Calculated properties

- wurtzite BAs (P6₃mc, #186): GFN1-xTB (tight binding) calculated bandgap energy 2.00 eV; vs lab value: BAs (cubic (zinc blende), F-43m): band gap = 1.82 eV (single crystal, 300 K, UV-visible absorption)
- Zr6RuIn2 (P-62m): DFT-LDA calculated bandgap energy 0.00 eV
- MgCdZn₂Se₂S₂ (C2, #5), -1.5% isotropic strain within the (001) plane: LMBJ calculated bandgap energy 3.15 eV
- LaYRu₂Si₂ (P4mm, #99): HSE06 hybrid DFT calculated bandgap energy 0.00 eV
- Ta₃W₃Li₄ (Amm2, #38): HSE06 hybrid DFT calculated bandgap energy 0.00 eV
- GaSiIO₆ (P312, #149): r2SCAN meta-GGA calculated bandgap energy 1.86 eV
- Rh₂Co₄AlGa₅ (I4/mmm, #139): PBEsol+SOC calculated bandgap energy 0.00 eV
- SrRuFeGe₂ (F222, #22): BEEF-vdW calculated bandgap energy 0.00 eV
- ScTiCo₂ (I4/mmm, #139): DFT (PBEsol) calculated bandgap energy 0.00 eV
- HgZnSSe (R3m, #160), -0.5% isotropic strain within the (0001) plane: r2SCANh calculated bandgap energy 0.66 eV
- In2Al3As5 (I-4m2): r2SCAN0 calculated bandgap energy 2.63 eV
- PdCu₇ (Fm-3m, #225): DFT-LDA calculated bandgap energy 0.00 eV